Calculated properties

compound & space group & system & functional & remark & result & measured \\
\hline
WO3 & P-421m & - & M06-SX & - & calculated E_gap 2.96 eV & WO3 (P21/c): band gap 2.7 eV \\
orthorhombic indium tungstate & - & (001)-plane biaxial strain: +1.5% & DFT-PBEsol & - & V/N 19.3 Å3/atom & unstrained In2W3O12 (Pbcn): volume 18.38 Å³/atom (diffraction) \\
corundum-type Mg4Ta2O9 & - & - & MS2 & doubtful & direction-averaged hole mass m_h (harmonic mean) 1.305 m_0 & - \\
Ba3Lu2S6 & #139 & - & MACE-MPA-0 (machine-learned potential) & - & formation enthalpy -2.05 eV/atom & - \\
scandium antimonide & #194 & NiAs-type starting geometry & DFT-r2SCAN & - & V/N 26.0 Å3/atom & ScSb (Fm-3m): volume 25.14 Å³/atom (diffraction) \\
Ca3Ta2O3Te4 & #173 & - & OFR2 & - & V/N 22.5 Å3/atom & - \\
PtPdAgGa & #99 & - & DFT-PBEsol & - & D(E) averaged from about 0.2 eV below to about 0.2 eV above E_F 0.256 states/eV per atom; average Fermi velocity 9.194 10⁵ m/s; G_H 55.60 GPa; isotropic Young's modulus in the Voigt–Reuss–Hill (VRH) scheme 150.7 GPa; elastic stiffness coefficient c11 255.2 GPa; elastic stiffness coefficient c12 119.0 GPa & - \\
CrAl3 & I4/mmm & - & DFT-HSE06 & not the ground state & D(E) averaged from about 0.2 eV below to about 0.2 eV above E_F 0.270 states/eV per atom; spin polarisation of the electronic states near the Fermi level -21.17 %; maximum atom-resolved spin moment 3.287 Bohr magnetons & - \\
ScNi3Ga2 & #194 & under uniaxial strain of -2% in the [0001] direction & DFT-PBEsol & - & D(E) averaged from about 0.4 eV below to about 0.4 eV above E_F 0.503 states/eV per atom; total energy per atom referenced to zero strain 2.682 meV per atom; tension-positive uniaxial stress -3.461 GPa & - \\
In2CS & #122 & - & HSEsol & - & V/N 20.1 Å3/atom & - \\
MgHg2STe2 & #8 & - & DFT-r2SCAN & - & electron effective mass 0.07 m_0 & - \\
Pb2HgSnS4 & Pmm2 & - & DFT-r2SCAN & - & V/N 24.7 Å3/atom & - \\